{"formula": "Mg2Si", "sg": "Cmcm", "xc": "PBE", "volume per atom [Å3/atom]": 19.3, "measured": "Mg2Si (Fm-3m): volume = 21.34 Å³/atom (diffraction)"}
{"formula": "Co6NiRh", "sg": "Fm-3m", "xc": "r2SCAN", "volume per atom [Å3/atom]": 11.3}
{"formula": "Tl3Fe5O9", "sg": "C2", "xc": "r2SCAN", "volume per atom [Å3/atom]": 13.8}
{"formula": "ThTiO4", "sg": "I41/amd", "xc": "HSE06", "theoretical band gap Eg [eV]": 5.56}
{"formula": "TlSe", "sg": "P63/mmc", "xc": "r2SCAN+rVV10", "density [g/cm^3]": 8.79, "cohesive energy (E_coh) [eV per atom]": 2.86, "total density of states (TDOS) at EF [per eV per atom]": 0.397, "measured": "TlSe (tetragonal, I4/mcm): density = 8.2 g/cm³"}
{"formula": "tetragonal Cs4Pb9", "sg": "I4mm", "xc": "HSE06", "theoretical direct band gap [eV]": 1.45}
{"formula": "monoclinic Cs3(OH)3·2H2O", "sg": "Pm", "xc": "r2SCAN+rVV10", "magnetization M [μB per atom]": 0.00}
{"formula": "orthorhombic VCoB8", "sg": "Fdd2", "xc": "r2SCAN", "magnetization M [μB per atom]": 0.06}
{"formula": "hexagonal WSi2N4", "sg": "P63/mmc", "xc": "PBE", "formation energy per atom [eV per atom]": -0.92}
{"formula": "hexagonal CsZrCl3", "sg": "P63/mmc", "xc": "r2SCAN+rVV10", "magnetization M [μB per atom]": 0.00}
{"formula": "orthorhombic BeP2O6", "sg": "Fdd2", "xc": "r2SCAN+rVV10", "magnetization M [μB per atom]": 0.00}
{"formula": "GeSiP2", "sg": "R3m", "case": "gap: HSE06, wavelength: 589, thickness: 500", "xc": "r2SCAN with independent particles and HSE06's gap", "IPA optical dielectric constant": 8.83}
{"formula": "cubic Tl2CuFeF6", "sg": "Fm-3m", "xc": "r2SCAN+rVV10", "formation energy per atom [eV per atom]": -2.11}
{"formula": "orthorhombic LaWMo3N5", "sg": "Pmmm", "xc": "r2SCAN", "volume per atom [Å3/atom]": 12.4}
{"formula": "LiIr", "sg": "P-6m2", "xc": "r2SCAN", "magnetization M [μB per atom]": 0.00}
{"formula": "HoLuS3", "sg": "R32", "xc": "r2SCAN+rVV10", "formation energy per atom [eV per atom]": -2.26}